Simulation summary

HSE06 run on LuTaO4 [P2/c] finished: electronic permittivity = 4.07, lowest optical vibration at Γ = 84 cm⁻¹, highest vibration at Γ, with the longitudinal shift = 832 cm⁻¹; vs experiment: electronic permittivity = 4.18 (M'-type fergusonite, P2/a, ceramic, 300 K, infrared reflectivity fit)